{"formula": "Y2Mo2C3", "sg": "C2/m, monoclinic", "xc": "r2SCAN", "rigidity modulus [GPa]": 106.2, "elastic modulus (E) [GPa]": 262}
{"formula": "La4Sb3S", "sg": "R-3m", "xc": "r²SCAN+rVV10", "net spin moment [μB/atom]": 0.0}
{"formula": "CuBTeS", "sg": "Cc, monoclinic", "xc": "r2SCAN", "net spin moment [μB/atom]": 0.0}
{"formula": "BaZnSbF", "sg": "P4/nmm, tetragonal", "expt.": "volume 24.08 Å³/atom (293 K, diffraction)", "xc": "PBEsol, at 300 K with vibrations", "V(300 K) from PBEsol including phonons [Å³/atom]": 23.66}
{"formula": "AgPt2Se4", "sg": "P2/m, monoclinic", "xc": "HSE06", "calculated min. direct gap [eV]": 1.15}
{"formula": "La2SeF4(10-11) slab", "sg": "R-3m, rhombohedral", "xc": "r2SCAN", "surface energy σ [J/m^2]": 0.6}
{"formula": "CdTa2N3", "sg": "P63/mcm", "xc": "r²SCAN with spin-orbit coupling", "signed inversion gap at the r2SCAN level (positive if normal, negative if inverted) [eV]": -0.48}
{"formula": "eta-Hf3N2", "sg": "R-3m, rhombohedral", "case": "spin-orbit: if heavy", "xc": "the bands' velocities (r²SCAN, with PBEsol's spin-orbit correction)", "plasma frequency ωp (r²SCAN, with any spin-orbit correction) [eV]": 3.49}